Calculated properties

Compound, Symmetry, Case, experimental value, Method, Remark, Result
A15 V3Co, -, -, -, PBEsol, -, density of states within about 0.4 eV of the Fermi level 0.984 states/eV per atom
murashkoite (FeP), -, -, "ordered moment 0.4 μB (orthorhombic MnP-type, for Fe, neutron powder diffraction)", r²SCAN, -, density of states within about 0.4 eV of the Fermi level 0.159 states/eV per atom; largest spin moment on one atom 1.030 μB
In2GaAsP2(010) surface, "Cc, no. 9", 12.3 Å thick layer, -, r2SCAN+D3(BJ), -, ionization potential 5.37 eV
InTe, "R3m, no. 160", "phosphorus-for-tellurium substitution (site 2 of 2), 1/14 substitution", -, r2SCAN+D3(BJ), -, lattice constant a 4.311 Å; lattice constant c 26.05 Å; mean distance from the doped site to its 3 nearest neighbours 2.528 Å; change in volume per atom -2.795 %
In4Ga4As7P, Pm, -, -, r²SCAN, -, density 5.341 g/cm³; mean distance to the nearest neighbour 2.493 Å; lattice constant a 10.15 Å; lattice constant b 4.135 Å; lattice constant c 10.16 Å; β of the conventional cell 109.5 °
Ga2AsBi, "P3m1, no. 156", -, -, PBE, doubtful, elastic constant C44 21.21 GPa; Poisson's ratio (Hill average) 0.304; longitudinal speed of sound in a polycrystal 3.425 km/s; transverse speed of sound in a polycrystal 1.816 km/s; elastic Debye temperature 197.9 K
Ge9Sn, "R3m, no. 160", "neutral vacant germanium site (site 5 of 9), 30-atom simulation cell, Sn-rich chemical potentials", -, PW91, doubtful: it includes the strain energy of another functional's geometry, defect formation energy 1.96 eV
GaAl3N4, Cm, "(010) surface, 7.9 Å film", "Al0.75Ga0.25N (alloy, wurtzite, P63mc): band gap 5.25 eV (film, 300 K, deep-UV photoluminescence)", AM05, -, computed band gap 2.46 eV
SiGe5C6, P31m, -, -, GFN1-xTB (tight binding), -, volume 12.7 Å³ per atom
InBiGaAlSb4, "I-4, no. 82", -, -, HSE03, -, computed band gap 0.00 eV
InGaNAs(11-20) surface, "P3m1, no. 156", 3.8 Å thick layer, -, PBE, -, ionization potential 5.21 eV
Sc2NiAl3, P-3m1, -, -, PBEsol, -, density 3.906 g/cm³; mean distance to the nearest neighbour 2.709 Å; lattice constant a 4.421 Å; lattice constant c 5.766 Å; mean distance from Sc to its 8 nearest neighbours 2.784 Å; mean distance from Ni to its 8 nearest neighbours 2.735 Å
RuNiAl2, Fm-3m, "neutral Ru-on-Ni antisite, 32-atom cell", -, PBE, -, density of states within about 0.4 eV of the Fermi level 0.274 states/eV per atom
CuFeSe2, "P3m1, no. 156", -, -, PBE, -, computed band gap 0.00 eV
Li2ClI(11-20) surface, "R-3m, no. 166", 6.0 Å thick layer, -, HSE06, -, electron affinity 2.01 eV
InGaS3, Cc, "(010) surface, 6.7 Å film", -, PBEsol, -, ionization potential 6.41 eV
YAl2Ge2, P-3m1, "Si substituting for Ge, 1 in 12", -, PBE, -, density of states within about 0.4 eV of the Fermi level 0.314 states/eV per atom
PtCu4, R-3m, -, -, PBEsol, -, lattice constant a 2.624 Å; lattice constant c 30.87 Å; density 12.15 g/cm³; mean distance to the nearest neighbour 2.518 Å; shortest distance between two atoms 2.491 Å
NbMoCN, "P3m1, no. 156", -, -, PBE, -, elastic constant C33 611.5 GPa; elastic constant C44 176.6 GPa; Poisson's ratio (Hill average) 0.261
HfCoSi, Imm2, "neutral Co interstitial, under -0.75% of biaxial strain in the (110) plane (on the ordered crystal's own axes), 24-atom cell, from the pure elements", -, PET-OMat-S (machine-learned potential), -, defect formation energy -1.76 eV
Sc4In3N7, "C2/m, no. 12", "oxygen-for-nitrogen substitution (site 3 of 4), 1/14 substitution", -, RPBE, doubtful: it includes the strain energy of another functional's geometry, substitution energy -2.37 eV
rhombohedral MoS2, -, "nanosheet, 3-layer", "MoS2 (2H monolayer, P63/mmc): ionisation energy 6.02 eV (monolayer, UPS)", HSE06@PBE, doubtful, ionization potential 5.49 eV
Ge3Si3N8, "P-6, no. 174", "oxygen-for-nitrogen substitution (next to 1 Ge and 2 Si), 1/24 substitution", -, MACE-MPA-0 (machine-learned potential), -, substitution energy -1.89 eV
6H-SiC, -, "boron-for-carbon substitution (site 1 of 3), 1/24 substitution", -, PBEsol, -, substitution energy 2.03 eV